Computed values

At the PET-OMat-S (machine-learned potential) level, NbSiC2 (space group P3m1) shows an energy of formation of 0.09 eV/atom. At the PBEsol level, Ta2Mo2CN3 (space group P4/mmm) (at a pressure of 8 GPa) (remark: doubtful) shows a density of states within about 0.2 eV of the Fermi level of 0.604 states/eV per atom. According to vdW-DF-C09, Rb2ReF6 (space group P-3m1) (remark: doubtful: it includes the strain energy of another functional's geometry) has an energy of formation of -2.71 eV/atom. At the r²SCAN level, MoSi2C3 (space group P3m1) (remark: doubtful: the average over energy may be far from the value at the Fermi level itself, and can even change the other way) shows a density of states within about 0.4 eV of the Fermi level of 0.316 states/eV per atom. According to PBEsol, a nanosheet of MoS2 (moly disulfide) (in-plane εxx = εyy = +0.5%) has a work function of 5.78 eV. According to PBE, a nanosheet of ordered W0.5Mo0.5Te2 (+6% uniaxial strain along the shortest lattice vector, other dimensions fixed) has a hole mass (harmonic mean over directions) of 0.498 m_e and a uniaxial stress, positive in tension of 4.014 N/m. According to MACE-MPA-0+D3(BJ) (machine-learned potential), SnO2 (tin(IV) oxide) (space group Fd-3m) has a bulk modulus of 65 GPa. As measured, SnO2 (cassiterite, P42/mnm) has a bulk modulus of 218 GPa (isothermal). At the r²SCAN level, zircon-type LuVO4 (space group I41/amd) (+1.5% uniaxial strain along [001]) shows a calculated band gap of 3.28 eV. In experiments on unstrained LuVO4 (I41/amd), the band gap is 3.8 eV (single crystal). At the PBEsol level, 10H-carborundum (space group P3m1) (+1% strain applied along the [0001] axis) shows a volume of 10.4 Å³/atom. Experiment gives unstrained SiC (P3m1) a volume of 10.34 Å³/atom (diffraction). According to PBEsol, HfSnO4 (space group Cmmm) ((001) biaxial strain, ε∥ = +3%, ε⊥ = 0) has an energy relative to the unstrained cell of 26.01 meV/atom and a mean in-plane stress, positive in tension of 10.30 GPa. According to HSE06@PBE, beta-trisilicon tetranitride (-2.4% (10-10) biaxial strain) has a calculated smallest direct gap of 6.363 eV. When unstrained Si3N4 (γ, spinel, Fd-3m) is measured, the band gap is 5.05 eV. At the PBE level, In2O3 (diindium trioxide) (space group Pbcn) shows a volume of 12.8 Å³/atom. Measurements on In2O3 (R-3c) find a volume of 12.61 Å³/atom (diffraction). According to PBEsol, SnS (stannous sulfide) (space group Pnma) ((010) biaxial strain, ε∥ = -2.4%, ε⊥ = 0) has a mean distance to the nearest neighbour of 2.606 Å, a shortest distance from Sn to its first shell of neighbours of 2.606 Å and a longest distance from Sn to its first shell of neighbours of 2.675 Å. According to MACE-MPA-0 (machine-learned potential), TiTaC2 (space group P4/mmm) has a lowest optical phonon at the zone centre (negative if imaginary) of 191.7 cm⁻¹. According to PBEsol, Sr2HfZrO6 (space group Pmna) has an energy of formation of -3.44 eV/atom. According to TPSS, MnTe (manganese monotelluride) (space group P63/mmc) (+2.4% (0001) biaxial strain) has a calculated band gap of 0.00 eV. As measured, MnTe (P63/mmc) has a band gap of 1.3 eV (roughly, an indirect gap, at liquid-helium temperature, on a bulk sample).